Sn2SiGe3 in Cm, No. 8, +1.5% strain along [010], no Poisson relaxation / MS2 / DOS within ~0.4 eV of E_F: 0.083 states/eV per atom
Cd3Br4Cl2 in P-1, No. 2, under biaxial strain of -3.6% in the (100) plane / r²SCAN+D3(BJ) / conduction-band effective mass: 0.31 m_0
MgZn3Te4 in Amm2, No. 38, (001) biaxial strain, ε_∥ = +1.5%, ε_⊥ = 0 / PBEsol / energy difference ΔE with respect to the unstrained lattice: 3.180 meV/atom / avg. in-plane stress (+ = tension): 1.486 GPa
SnCuO2 in P4mm / vdW-DF-cx (remark: doubtful: it relaxed to a cell whose proportions differ from the given one's by over 8%; without LO-TO splitting) / highest optical phonon frequency at Γ: 515 cm^-1
Cd6S3Se2Te in P31m, No. 157, uniaxial strain ε = +3% along [1-100] / LDA / average volume per atom: 27.0 A^3/atom
GaSn11 in Cm / PBEsol / formation energy per atom: -0.02 eV/atom
Ge2S3Se in P3m1, No. 156 / r²SCAN+D3(BJ) (remark: doubtful: the cell is unstable against strain in DFT) / elastic stiffness c44: 10.24 GPa / Poisson's ratio (Voigt–Reuss–Hill average): 0.236
Sr2SnTiO6 in P4/mmm / PBE / average volume per atom: 13.0 A^3/atom
Ni8GeSi7 in Pm, No. 6, uniaxial strain ε = +1.2% along [001] / PBE / cell parameter a: 5.231 Å / unit-cell parameter b: 3.334 Å / unit-cell parameter c: 11.44 Å / theoretical density: 6.149 g cm⁻³ / mean nearest-neighbour distance: 2.298 Å / d_min(Ge–first shell): 2.351 Å
NiMnSb in I-4m2, No. 119, in the CuMnSb lattice / PBEsol / net magnetization: 0.00 Bohr magnetons per atom [experiment: unstrained NiMnSb (C1_b half-Heusler, F-43m): saturation moment per atom 1.33 μB]
SbInSe2Te in R3m, No. 160 / PBE0 (remark: doubtful: the step to a band edge, which was taken from another method's bands, may not hold here) / calculated minimum direct energy gap: 0.979 eV
PbTiO3 in Amm2 / PBE / average volume per atom: 13.1 A^3/atom [experiment: PbTiO3 (P4mm): volume 12.67 Å³/atom (158 K, diffraction)]
NaTi2CP in P4mm, No. 99 / PET-OMAD-S (machine-learned potential) / lowest zone-center optical phonon frequency (negative if imaginary): 107.0 cm^-1
wurtzite CdS in P63mc / AM05 / calculated minimum direct energy gap: 1.267 eV [experiment: band gap 2.4 eV (bulk)]
Pb2MgS2Se in P-3m1, No. 164, under biaxial strain of +2% in the (0001) plane / rev-vdW-DF2 / energy difference ΔE with respect to the unstrained lattice: 5.549 meV/atom / avg. in-plane stress (+ = tension): 1.694 GPa
Mn4B6O15 in P1, No. 1 / PBE+U / cell parameter a: 6.549 Å / unit-cell parameter b: 7.488 Å / unit-cell parameter c: 7.655 Å
HfO2 in Pbca / PBEsol / average volume per atom: 12.8 A^3/atom [experiment: volume 11.04 Å³/atom (diffraction)]
TlBiCl4 in Cmmm, No. 65 / PBEsol / formation energy per atom: -0.99 eV/atom
TaOTe in Pmn21, at 2.5 GPa / WC / DOS within ~0.2 eV of E_F: 0.591 states/eV per atom
Mo3ReS4Se4 in P3m1, +2% biaxial strain in the (0001) plane, other dimensions held / LDA (remark: doubtful) / DOS within ~0.4 eV of E_F: 0.295 states/eV per atom
sodium trifluoromanganate (NaMnF3) in Pm-3m, No. 221 / PBEsol (remark: not the ground state) / average volume per atom: 14.3 A^3/atom [experiment: NaMnF3 (Pnma): volume 12.76 Å³/atom (diffraction)]
YScInN3 in I4mm, No. 107, under biaxial strain of +3% in the (110) plane / PBE / out-of-plane strain normal to (110): -2.073 %
BaPbRu2O6 in P4_2/mcm, No. 132 / HSE06 / maximum spin magnetic moment on a single atom: 1.359 μ_B
Pb2MnTeO6 in I4/mmm / r²SCAN / net magnetization: 0.00 Bohr magnetons per atom